First-principles data

tetragonal C1 Ge1 Si2 (I-42d, No. 122) / LDA / conduction-band effective mass 0.24 m_0
B2 ScAl (Pm-3m) / RPBE / B0 73 GPa
rhombohedral S8 Sn3 Zr1 (R-3m, No. 166) / PBE / conduction-band effective mass 0.47 m_0
α-cristobalite silica / PBE+D3(BJ) / calculated band gap 6.01 eV; vs observed: SiO2 (phase not stated): band gap = 9.0 eV (300 K)
orthorhombic Cu3 Na3 P2 (Pmmm, No. 47) / MACE-MPA-0 (machine-learned potential) / lowest optical phonon frequency at Γ (imaginary shown as negative) -108.4 1/cm
trigonal Al1 N6 Sc5 (P-3m1, No. 164) / HSE06 (remark: doubtful: the step to a band edge, which was taken from another method's bands, may not hold here) / calculated smallest valence-to-conduction band gap at the same k-point 2.264 eV
hexagonal Ag1 In1 Ni2 (P-6m2, No. 187), (0001) plane strained biaxially by +1.5% / PBEsol / volume 16.1 Å³/atom
tetragonal Al2 Hf1 O6 Pb1 (P4/mmm, No. 123) / LDA (VWN) (remark: doubtful) / hole conductivity effective mass (directional harmonic mean) 0.473 m_0
monoclinic Fe3 Ni1 P4 (Pm, No. 6), uniaxial strain ∥ [100]: +3% / PBEsol / volume 11.3 Å³/atom
monoclinic Ba1 S2 Sn1 (P2_1/c, No. 14), (010) plane strained biaxially by +3% / LDA / calculated smallest valence-to-conduction band gap at the same k-point 1.746 eV; vs observed: unstrained Ba1 S2 Sn1 (monoclinic, P21/c): band gap = 2.4 eV
tetragonal Cu2 Li1 Ni1 (P4/mmm, No. 123) / PET-OMat-S (machine-learned potential) / VRH shear modulus G 43.40 GPa / aggregate Young's modulus Y (VRH) 115.0 GPa / C11 141.9 GPa / C12 76.56 GPa / C13 104.1 GPa / C33 133.6 GPa
Br1 Ge2 I1 P2 Sn2, free-standing 2D crystal, both in-plane lattice constants changed by +1.5% / HSE06 (remark: doubtful) / ionisation energy 5.56 eV
rhombohedral Bi1 Fe2 O6 Sc1 (R3, No. 146), non-spin-polarized / LDA / lattice parameter along the a axis 5.224 Å / unit-cell parameter c 12.69 Å / mass density 7.670 g/cc / avg. NN distance rNN 1.951 Å
tetragonal Hf1 Nb1 O6 Pb2 (P4/mmm, No. 123) / r2SCAN / calculated band gap 0.00 eV
cubic Cr1 Nb1 O6 Pb1 Sr1 (F-43m, No. 216) / r2SCAN / calculated band gap 1.67 eV
orthorhombic Pd1 Si4 Ti1 (F222, No. 22), at 20 GPa / PBEsol / volume 12.5 Å³/atom
ThO2 (Fm-3m), -1% biaxial strain in the (001) plane / PBEsol / lowest optical phonon frequency at Γ (imaginary shown as negative) 293.9 1/cm / orientationally averaged electronic relative permittivity εr,∞ 4.891 / polarization-averaged long-wavelength refractive index 2.212 / signed birefringence (nε − nω) 0.019; vs observed: unstrained ThO2 (Fm-3m): electronic permittivity = 4.7 (295 K, infrared ellipsometry); unstrained ThO2 (thorianite, Fm-3m): refractive index = 2.2 (at 589 nm)
WMoN2 (Pmma), +2% uniaxial strain along [010] / PBE / N(E) within ~0.2 eV of EF 0.426 states/eV per atom / energy difference ΔE with respect to the unstrained lattice 5.967 meV/atom / σ (uniaxial, tension positive) 9.434 GPa
tetragonal Ba1 O6 Sr1 Ti1 Zr1 (I-4, No. 82) / SevenNet-l3i5 (machine-learned potential) / ΔHf -3.16 eV/atom
orthorhombic perovskite barium titanate, (001) plane strained biaxially by +3% / MACE-MPA-0 (machine-learned potential) / volume 14.1 Å³/atom; vs observed: unstrained BaTiO3 (Amm2): volume = 12.87 Å³/atom (diffraction)
monoclinic Ni1 Pt3 Si4 (Pm, No. 6), (001) plane strained biaxially by +2.4% / r2SCAN+rVV10 / N(E) within ~0.2 eV of EF 0.239 states/eV per atom
tetragonal Al1 Co2 Ta1 (P4/mmm, No. 123) / r2SCAN / volume 12.6 Å³/atom
tetragonal ordered EuS0.5Te0.5 (P4/mmm, No. 123), +2% strain along [001], no Poisson relaxation / PBE / ⟨vF⟩ 1.260 10⁵ m/s / maximum local spin moment 6.609 μB / energy difference ΔE with respect to the unstrained lattice 3.124 meV/atom / σ (uniaxial, tension positive) 1.885 GPa
rock-salt titanium carbide / PBEsol / N(E) within ~0.2 eV of EF 0.150 states/eV per atom / VRH shear modulus G 188.9 GPa / aggregate Young's modulus Y (VRH) 459.5 GPa / C11 559.9 GPa / C12 125.3 GPa / C44 172.0 GPa; vs observed: shear modulus = 186 GPa (face centered cubic), Young's modulus = 450 GPa (refractory fibre), C11 = 500 GPa (cubic, single crystal, 298 K), C12 = 113 GPa (cubic, single crystal, 298 K), C44 = 175 GPa (NaCl structure)
monoclinic ordered As2Se0.5S0.5 (Pc, No. 7) / r2SCAN (remark: doubtful) / N(E) within ~0.4 eV of EF 0.296 states/eV per atom
hexagonal molybdenum phosphide (MoP) (P-6m2, No. 187) / PET-OMat-S (machine-learned potential) / ΔHf -0.68 eV/atom
CdPb3SeTe3 (P4/mmm) / PET-OMat-S (machine-learned potential) (remark: without LO-TO splitting) / highest optical phonon frequency at Γ 86 1/cm
hcp copper / LDA / N(E) within ~0.2 eV of EF 0.313 states/eV per atom / ⟨vF⟩ 10.22 10⁵ m/s
rhombohedral Ge1 O8 Ti3 (R3m, No. 160), (0001) in-plane biaxial strain of +3.6%, no out-of-plane cell relaxation / GFN1-xTB (tight binding) (remark: doubtful) / conduction-band effective mass 2.45 m_0
monoclinic Co1 Hf1 Na2 O4 (C2/m, No. 12) / PBE / hole conductivity effective mass (directional harmonic mean) 3.486 m_0 / maximum local spin moment 2.560 μB
monoclinic Ge1 In2 O7 Si1 (Cm, No. 8) / SevenNet-l3i5+D3(BJ) (machine-learned potential) / volume 12.7 Å³/atom
monoclinic ordered Ta0.25Nb0.75Se2 (P2/m, No. 10), (100) plane strained biaxially by +1.5% / SevenNet-l3i5 (machine-learned potential) / volume 22.8 Å³/atom